iron titanium oxide FeTiO3 in C2/c, monoclinic | r2SCAN+U | cell volume per atom 10.9 Å3/atom; vs experimental value: FeTiO3 (R-3): volume = 10.53 Å³/atom (diffraction)
lithium zinc fluoride LiZnF3 in Cm, monoclinic | PBEsol | total magnetic moment per atom 0.00 μ_B/atom
yttrium hafnium tungsten oxide Y2HfWO8 in C2, monoclinic | HSE06 | calculated min. direct gap 4.41 eV
cobalt iron oxide CoFeO2 in C2/m, monoclinic | PBE+U | maximum on-site magnetic moment 3.34 Bohr magnetons | magnetization 0.00 T | energy of the lowest non-ferromagnetic order relative to the ferromagnetic state -71 meV per magnetic atom
Cu2MnGaTe4 in I-42m | HSE06 | maximum on-site magnetic moment 4.43 Bohr magnetons | magnetization 0.21 T | energy of the lowest non-ferromagnetic order relative to the ferromagnetic state 51 meV per magnetic atom
zirconium iron arsenide ZrFeAs in P-62m, hexagonal | LDA | formation enthalpy -0.82 eV/atom
Ca2RuO3I in Cmcm | r2SCAN+rVV10 | maximum on-site magnetic moment 0.58 Bohr magnetons | magnetization 0.00 T | energy of the lowest non-ferromagnetic order relative to the ferromagnetic state -46 meV per magnetic atom
SiO2 in I4/m, tetragonal | r2SCAN | crystallographic density Dx 1.71 g cm⁻³ | energy above the convex hull of competing phases 21 meV/atom | atomisation energy per atom 6.45 eV/atom; vs experimental value: SiO2 (amorphous, fused quartz): density = 2200 kg/m³, or 2.2 g/cm³ (298 K); SiO2 (α-quartz, P3121): cohesive energy = 6.41 eV per atom
potassium niobium chloride KNbCl6 in C2/c, monoclinic | r2SCAN+rVV10 | total magnetic moment per atom 0.00 μ_B/atom
Bi3O3(OH)F2 in P1, triclinic, spin polarisation off | r2SCAN | crystallographic density Dx 7.04 g cm⁻³ | atomisation energy per atom 3.79 eV/atom
La-Rh-Be compound LaRh2Be2 in I4/mmm, tetragonal | r2SCAN | formation enthalpy -0.54 eV/atom
strontium tungsten oxide Sr2WO5 in P2_1/m, monoclinic | r2SCAN | formation enthalpy -2.85 eV/atom
Y2Mn2O5N in Pmn2_1, orthorhombic | r2SCAN | maximum on-site magnetic moment 2.80 Bohr magnetons | magnetization 0.00 T | Fermi-level spin polarization magnitude 0.0 % | energy of the lowest non-ferromagnetic order relative to the ferromagnetic state -25 meV per magnetic atom
sodium copper magnesium fluoride Na2CuMgF7 in Imma, orthorhombic | r2SCAN | crystallographic density Dx 3.37 g cm⁻³ | energy above the convex hull of competing phases 14 meV/atom | atomisation energy per atom 4.03 eV/atom
RbI2Br in P2_13, cubic | r2SCAN+rVV10 | bulk modulus 11 GPa
calcium chromium chloride Ca2CrCl6 in P-1, triclinic | r2SCAN+rVV10 | total magnetic moment per atom 0.00 μ_B/atom